Simulation summary

Formula; Space group; Case; Functional; Remark; Result; measured
Cs2SnBr4I2(100) surface; I4/mmm, tetragonal; film thickness 11.9 Å; HSE12; -; calculated electronic band gap 2.51 eV; Cs2SnBr4I2 (alloy, Fm-3m): optical gap 1.63 eV (film, UV-vis-NIR absorption edge)
Hf2Si; P-62m, hexagonal; -; DFT-PBEsol; -; formation energy -0.72 eV per atom; Hf2Si (I4/mcm): formation enthalpy -188.3 kJ/mol
MgZrRhZn; F-43m; -; DFT (r2SCAN); -; "lattice constant a 6.457 Å; density 7.003 g/cc; average distance from each atom to its closest neighbor 2.796 Å; minimum distance between any two atoms 2.796 Å"; -
Ca2AuO2Cl; R-3m, rhombohedral; -; r2SCAN+D3(BJ); -; calculated electronic band gap 3.32 eV; -
CoNiAuAgSn4; Cm, monoclinic; -; hybrid DFT (HSE06); -; calculated electronic band gap 0.00 eV; -
Mg2YPd; Cmcm, orthorhombic; Au atom occupying a Pd lattice site (AuPd), 1 out of 6; DFT (LDA); doubtful: it includes the strain energy of another functional's geometry; substitution energy E_sub 0.03 eV; -
Sr2SnPbH12; R-3, rhombohedral; -; DFT (LDA); -; volume per atom 10.8 Å3/atom; -
K2LiAlP2; Ibam, orthorhombic; -; r2SCAN-L; -; hole effective mass m_h* harmonically averaged over directions 1.889 m_0; -
Ir2PdGa3; P4/mmm; (101) surface, 14.0 Å film; hybrid DFT (HSE06); -; work function Φ 4.11 eV; -
Zr2NbAu; P4/mmm, tetragonal; -; MACE-MPA-0 (machine-learned potential); -; "Hill shear modulus 34.25 GPa; Young's modulus E in the Hill approximation 93.29 GPa; elastic constant C11 168.6 GPa; elastic constant C12 114.5 GPa; elastic constant C13 84.63 GPa; elastic constant C33 131.4 GPa"; -
Mo2Al; P-3m1, trigonal; -; HSE12s; -; calculated electronic band gap 0.00 eV; -
HMnNiO3; Cmc2_1, orthorhombic; Au atom occupying a Mn lattice site (AuMn), 1 out of 4; DFT-PBEsol; -; substitution energy E_sub 4.06 eV; -
NbW2S3Te3; Cm, monoclinic; Se atom occupying a S lattice site (SeS) (site 2 of 3), 1 out of 9; r2SCAN+rVV10; -; "lattice constant a 13.68 Å; cell parameter along the b axis 3.427 Å; c lattice constant 10.50 Å; average bond length at the dopant site (3 nearest neighbors) 2.550 Å; lattice volume change on a per-atom basis 0.467 %"; -
Cu2InSn(001) surface; Pmmn, orthorhombic; film thickness 21.3 Å; DFT (LDA); -; density of states within about 0.2 eV of the Fermi energy 0.383 states/eV per atom; -
KB6; Pm-3m; Se substituting for B, 1 in 24; MS2; doubtful: it includes the strain energy of another functional's geometry; substitution energy E_sub 0.05 eV; -
HfTi4N5(110) surface; I4/mmm, tetragonal; film thickness 8.6 Å; DFT (r2SCAN); -; calculated electronic band gap 0.00 eV; -
PdAgF4; P21/c; (001) surface, 11.2 Å film; SevenNet-l3i5 (machine-learned potential); -; specific surface energy 0.20 J/m^2; -
CaY4Rh5(101) surface; P4/mmm, tetragonal; film thickness 10.0 Å; DFT-PBEsol; -; work function Φ 3.29 eV; -
Mg2La3Au3Sn(010) surface; Amm2, orthorhombic; film thickness 19.6 Å; DFT (r2SCAN); -; "average distance from each atom to its closest neighbor 2.960 Å; extent of the slab's atomic coordinates along the surface normal 18.10 Å; minimum distance between any two atoms 2.787 Å"; -
TbAgTe2; P-421m; (100) surface, 3.5 Å film; DFT-PBEsol; not the ground state; largest on-site spin moment 5.692 μB; -
Ti7Co6(10-11) surface; R-3m, rhombohedral; film thickness 4.2 Å; DFT (r2SCAN); doubtful; "average distance from each atom to its closest neighbor 2.427 Å; extent of the slab's atomic coordinates along the surface normal 3.578 Å; minimum distance between any two atoms 2.353 Å"; -
ZrVNi; Amm2, orthorhombic; neutral missing Ni atom (Va(Ni)) (next to 2 Ni, 4 V and 6 Zr), vs. pure elements, 36 atoms/cell; hybrid DFT (HSE06); doubtful: it includes the strain energy of another functional's geometry; E_form 2.79 eV; -
SrYO(001) surface; C2/m, monoclinic; film thickness 7.8 Å; DFT-PBEsol; -; work function Φ 2.57 eV; -
SnS2; R-3m, rhombohedral; Hf atom occupying a Sn lattice site (HfSn) (site 2 of 2), 1 out of 12; MS0; doubtful: it includes the strain energy of another functional's geometry; substitution energy E_sub -3.19 eV; -
Ga7P3As4; R3m, rhombohedral; neutral As on the Ga site (AsGa) (site 1 of 7), vs. pure elements, 42 atoms/cell; DFT (LDA); doubtful: it includes the strain energy of another functional's geometry; E_form 2.13 eV; -
SrZn2Al6; P4/mmm, tetragonal; K atom occupying a Sr lattice site (KSr), 1 out of 4; WC; doubtful: it includes the strain energy of another functional's geometry; substitution energy E_sub 1.62 eV; -
Ti6PtGe2; P-62m, hexagonal; neutral missing Ti atom (VTi) (13-fold site), 27-atom supercell; DFT (r2SCAN); -; density of states within about 0.4 eV of the Fermi energy 1.049 states/eV per atom; -
CsRbNiCl5; Imm2, orthorhombic; -; SOGGA; -; "longitudinal acoustic velocity (polycrystalline average) 2.583 km/s; v_t (polycrystal) 1.436 km/s; elastic Debye temperature θ_D 153.7 K"; -
InSnSb(11-20) surface; P6_3mc, hexagonal; film thickness 4.2 Å; DFT (LDA); -; work function Φ 4.46 eV; -
Ca2Pd3Pt3Al4; Cmmm, orthorhombic; -; DFT (r2SCAN); doubtful: the cell and its end members may not have kept one structure; enthalpy of mixing ΔH_mix from the P6/mmm end members CaPt3Al2 and CaPd3Al2 -11.76 meV atom⁻¹; -
Ta8Pd(100) surface; I4/mmm, tetragonal; film thickness 4.8 Å; HISS; doubtful; density of states within about 0.2 eV of the Fermi energy 0.504 states/eV per atom; -
Ca4SmB3O10; Cm, monoclinic; neutral missing O atom (VO) (site 6 of 6), 36-atom supercell; hybrid DFT (HSE06); doubtful; calculated widest band gap in the vicinity of the Fermi level 2.763 eV; -